First-principles data

## Rb6Fe6SnSi17O48 (space group P1)
r²SCAN+U results
incompressibility: 39 GPa

## PtSiS (space group Pca21), (010) surface
r²SCAN+rVV10 results
ionization energy: 6.02 eV

## GdAg15Al7[BO3(OH)](BO4)7 (space group P1)
HSEsol results
remark: the magnetic order is undecided
net magnetic moment μ: 0.11 Bohr magnetons per atom

## TcAs23Te24Se23Br (space group P1, no. 1)
r²SCAN+rVV10 results
formation energy: -0.04 eV atom⁻¹

## MoN (space group Pm-3m)
GGA-PBEsol results
atomic volume: 11.3 Å3/atom
experimental value: MoN (P63mc): volume = 10.01 Å³/atom (diffraction)

## scandium monosilicate (space group Pnnm, no. 58)
r²SCAN results
atomic volume: 13.6 Å3/atom

## Bi2B3Br3 (space group P1, no. 1)
HSE results
calculated min. direct gap: 2.11 eV

## Sc2SiSb (space group Cmcm, no. 63), (010) facet
r²SCAN results
vacuum work function: 4.54 eV

## magnesium osmium boride MgOsB2 (space group Pnma, no. 62), (011) facet
r²SCAN results
surface energy σ: 2.00 J/m2

## Pd-Sn compound PdSn2 (space group Cmce, no. 64), (101) facet
r²SCAN results
vacuum work function: 4.43 eV

## bismuth selenide Bi7Se11 (space group R-3m, no. 166)
r²SCAN+rVV10 results
calculated energy gap: 0.00 eV

## Ca4Tc5O20 (space group C2/c)
r²SCAN results
remark: the magnetic order is undecided
net magnetic moment μ: 0.10 Bohr magnetons per atom